Computed values

Task: estimate the DFT-PBEsol result for a palladium-on-nickel substitution (Pd$_\text{Ni}$) in Co1 Cu4 Ni1 (R$\bar{3}$m, no. 166) (1-in-4 replacement).
Answer: lattice constant a 3.856 Å, lattice constant c 18.78 Å, mean distance from the doped site to its 8 nearest neighbours 2.467 Å and change in volume per atom 2.121 %

Task: estimate the MACE-MPA-0+D3(BJ) (machine-learned potential) result for Nb1 O8 Ta1 Y2 (C222, no. 21).
Answer: volume 15.0 Å³/atom

Q: What does DFT-PBEsol give for GeSi2N4 (P21/m)?
A: The volume is 11.2 Å³/atom.

Task: estimate the DFT-PBEsol result for 8H-SiC.
Answer: calculated widest gap near the Fermi level 1.652 eV and calculated gap between filled and empty levels 1.652 eV
Experiment gives it a band gap of 2.86 eV (8H, indirect, exciton gap).

Q: What does DFT-r2SCAN give for the neutral molybdenum vacancy (V$_\text{Mo}$) (12-fold site) in Al8 Mo3 (C2/m, no. 12) (33-atom cell, Al-rich growth conditions)?
A: The formation energy is 0.95 eV.

Task: estimate the GFN1-xTB (tight binding) result for a neutral Se-on-S antisite (site 2 of 5) in NbW3S5Se3 (Cm) (24-atom cell).
Answer: density of states within about 0.4 eV of the Fermi level 0.297 states/eV per atom

Q: What does DFT-PBE give for Ca2 I1 N1 (11$\bar{2}$0) (R$\bar{3}$m, no. 166) (5.6 Å thick film)?
A: The electron affinity is 2.54 eV.

Task: estimate the DFT-PBEsol result for Al2 O5 Si1 (Pnnm, no. 58).
Answer: lattice constant a 7.798 Å, lattice constant b 7.918 Å and lattice constant c 5.584 Å
In experiments on it, a = 7.799, b = 7.905, c = 5.559 Å (295 K, diffraction, on the paper's own axes).

Q: What does rVV10 give for the neutral germanium vacancy (V$_\text{Ge}$) in a sheet of Ge1 Sb2 Se2 Te2 (28-atom host supercell) (remark: doubtful)?
A: The electron affinity is 5.33 eV.

Task: estimate the optB88-vdW result for C54 TiGe$_{2}$ (010) (10.7 Å thick film) (remark: doubtful: it includes the strain energy of another functional's geometry).
Answer: surface energy 1.27 J/m2

Task: estimate the DFT-r2SCAN result for NaLi3C2O6 (C2/m).
Answer: volume 10.1 Å³/atom

Q: What does HSE06@PBE give for Hg1 Te6 Zn5 (Cm, no. 8)?
A: The calculated smallest direct gap is 1.645 eV.

Q: What does DFT-PBEsol give for Y3LuO6 (R3)?
A: The bulk modulus is 150 GPa.

Q: What does DFT (LDA) give for In2GaPAs2 (P-4m2)?
A: The calculated gap between filled and empty levels is 0.000 eV.

Task: estimate the DFT-PBEsol result for a chromium-on-iridium substitution (Cr$_\text{Ir}$) in rutile IrO$_{2}$ (1-in-8 replacement) (remark: doubtful).
Answer: net spin moment of the cell 1.522 μB

Q: What does DFT (LDA) give for the (001) surface of rock-salt HfN (Fm-3m) (11.3 Å film)?
A: The density of states within about 0.2 eV of the Fermi level is 0.321 states/eV per atom.

Q: What does DFT-PBEsol give for Ni1 Pd1 (C2/m, no. 12)?
A: The density of states within about 0.4 eV of the Fermi level is 1.453 states/eV per atom, the spin polarisation near the Fermi level is -58.89 % and the largest spin moment on one atom is 0.818 μB.

Task: estimate the DFT-PBEsol result for an aluminum-on-silicon substitution (Al$_\text{Si}$) in Ge1 Ni4 Si1 (Pmn2$_{1}$, no. 31) (1-in-4 replacement).
Answer: lattice constant a 3.750 Å, lattice constant b 4.977 Å, lattice constant c 7.134 Å, mean distance from the doped site to its 10 nearest neighbours 2.473 Å and change in volume per atom 0.491 %

Q: What does DFT (LDA) give for a 2D form of S2 Se2 Sn1 Ti1 (Pm, no. 6) (1 monolayer) (remark: doubtful: it includes the strain energy of another functional's geometry)?
A: The formation energy is -0.78 eV/atom.

Task: estimate the DFT-PBE result for ilmenite LiNbO$_{3}$ (11$\bar{2}$0) (10.4 Å thick film).
Answer: ionization energy 7.05 eV

Task: estimate the WC result for the (110) surface of TaP (I41md) (4.7 Å film).
Answer: work function 4.82 eV

Task: estimate the DFT-PBE result for Be3 Cd1 S2 Te2 (11$\bar{2}$0) (R3m, no. 160) (3.9 Å thick film).
Answer: calculated smallest direct gap 2.645 eV

Q: What does CHGNet 0.3.0 (machine-learned potential) give for alpha-cristobalite SiO$_{2}$ (001) (P4$_{1}$2$_{1}$2, no. 92) (12.4 Å thick film)?
A: The surface energy is 1.86 J/m2.
As measured, SiO2 (amorphous) has a mean surface energy of 0.26 J/m² (296 K, total surface energy, anhydrous, heat of solution).

Task: estimate the DFT-PBE result for rutile ZnF$_{2}$ (001) (4.8 Å thick film).
Answer: electron affinity 4.08 eV

Q: What does DFT (LDA) give for a 2D form of Ge1 P1?
A: The electron affinity is 4.19 eV.

Task: estimate the PBE+D3(BJ) result for a 2D form of In2 S1 Se1 (P$\bar{3}$m1, no. 164) (1 monolayer) (remark: doubtful).
Answer: ionization energy 6.09 eV

Q: What does DFT-PBEsol give for Hf3 N4 Zr1 (C2/m, no. 12)?
A: The formation energy is -1.96 eV/atom.

Task: estimate the r²SCAN+D3(BJ) result for Bi2 In1 S6 Sb1 (Cm, no. 8).
Answer: mean electron effective mass 0.29 m_e

Task: estimate the r²SCAN+D3(BJ) result for a 2D form of In1 Te1 (P6$_{3}$/mmc, no. 194) (N = 3 layers).
Answer: electron affinity 4.18 eV

Task: estimate the revPBE+D3(BJ) result for the (10-10) surface of wurtzite GaN (P63mc) (5.6 Å film).
Answer: calculated smallest direct gap 2.067 eV
Experiment gives bulk GaN (hexagonal, P63mc) a band gap of 3.5 eV (0 K).

Q: What does r²SCAN+D3(BJ)-ATM give for Al3 Ga2 (C2/m, no. 12) (remark: doubtful)?
A: The density of states within about 0.4 eV of the Fermi level is 0.333 states/eV per atom.

Task: estimate the PBE+D4 result for a (11-20) film of CaAlSi (about 10 Å thick (on the ordered crystal's own axes)).
Answer: work function 4.13 eV